Computed values

| formula | space group | system | functional | remark | total magnetic moment per atom [Bohr magnetons per atom] | measured |
|---|---|---|---|---|---|---|
| Cr4CdSb3O12 | Im-3, No. 204 | - | DFT-r2SCAN | - | 0.55 | - |
| AgNi2Al | P3m1, No. 156 | -3.6% biaxial strain in (10-10), no Poisson relaxation | DFT-PBE | - | 0.05 | - |
| Mn2Fe2PdNi3 | Pmmm, No. 47 | +1.5% axial strain in the [010] direction | DFT-r2SCAN | - | 2.03 | - |
| W5Co | Cmmm, No. 65 | 5 GPa | r2SCAN+rVV10 | - | 0.38 | - |
| MnFePd3Ni3 | P4mm, No. 99 | - | r2SCAN+rVV10 | - | 1.26 | - |
| Mn2ZnS3 | C2/m, No. 12 | Immm atomic arrangement | DFT-r2SCAN | not the ground state | 1.65 | - |
| SrRuO3 | I4/mcm | +2.25% biaxial strain in the (001) plane, other dimensions held | DFT-PBEsol | - | 0.33 | unstrained SrRuO3 (orthorhombic perovskite, Pnma): saturation moment per atom = 0.28 μB |
| VMoTe4 | P-6m2 | - | r2SCAN+rVV10 | - | 0.17 | - |
| iron platinum | Pm-3m, No. 221 | - | DFT (LDA) | not the ground state | 1.65 | FePt (L1_0, P4/mmm): saturation moment per atom = 1.7 μB (approximate value, magnetometry) |
| Fe3Ni2 | C2/m | - | DFT-PBEsol | - | 1.75 | Fe0.6Ni0.4 (alloy, Fm-3m): saturation moment per atom = 1.8 μB (experimental value quoted from Swartzendruber et al.) |
| V2Mo4InO17 | P-3m1 | - | PBE+U | - | 0.04 | - |
| Co10B4CTe | I422, No. 97 | (001)-plane biaxial strain: -3% | DFT-PBE | - | 0.15 | - |
| LiFeSb2O7 | C2, No. 5 | - | DFT-r2SCAN | - | 0.00 | - |
| ordered CoSi0.5Ge0.5 | P4/mmm, No. 123 | +2% axial strain in the [110] direction | vdW-DF2 | - | 0.31 | - |
| VNbO4 | Cmmm, No. 65 | - | revPBE | - | 0.31 | - |
| Au2CdMnCl6 | R3 | - | DFT-PBEsol | - | 0.50 | - |
| Na4FeO3 | Cc, No. 9 | +1% axial strain in the [001] direction | DFT-r2SCAN | - | 0.50 | - |
| TiAu | Pm-3m | on the lattice of TiPd | AM05 | - | 0.06 | - |
| CoO | I-4m2 | +1.2% shear strain between [110] and [001] | DFT-PBE | - | 0.00 | - |
| Co3Cu3Sb2 | P4mm, No. 99 | constrained to the Co3Au3Sb2 lattice | DFT-PBEsol | - | 0.56 | - |
| ordered VS0.5Se1.5 | - | ultrathin sheet, constrained to the W2SSe3 lattice | DFT-PBE | - | 0.31 | - |
| MoFeCo2P2 | P-62m | +1% uniaxial strain along [0001] | DFT-PBE | - | 0.43 | - |
| Cu6FeGeS8 | F-43m | at 20 GPa | SCAN | - | 0.14 | - |
| LaSbV2O8 | I-4m2, No. 119 | - | DFT-r2SCAN | - | 0.00 | - |
| FePdAgIn | F-43m, No. 216 | - | DFT-r2SCAN | - | 0.85 | - |
| NiCrPO5 | C2/c, No. 15 | - | PBE+U | - | 0.00 | - |
| ScBiRu2O6 | R3 | - | DFT-HSE06 | - | 0.20 | - |
| V2SbTe2 | P63/mmc, No. 194 | constrained to the Ni2SbTe2 lattice | rev-vdW-DF2 | - | 0.24 | - |
| WVO4 | P21/c | -1.6% biaxial strain in the (010) plane | DFT-PBE | - | 0.33 | - |
| FePt2Ni | P4/mmm, No. 123 | - | DFT-r2SCAN | - | 1.28 | - |
| Mo3CrB3 | Cmcm, No. 63 | - | DFT-PBE | - | 0.00 | - |
| L10 NiFe | P4/mmm, No. 123 | - | DFT-PBEsol | - | 1.63 | Fe0.5Ni0.5 (alloy, Fm-3m): saturation moment per atom = 1.65 μB (magnetisation) |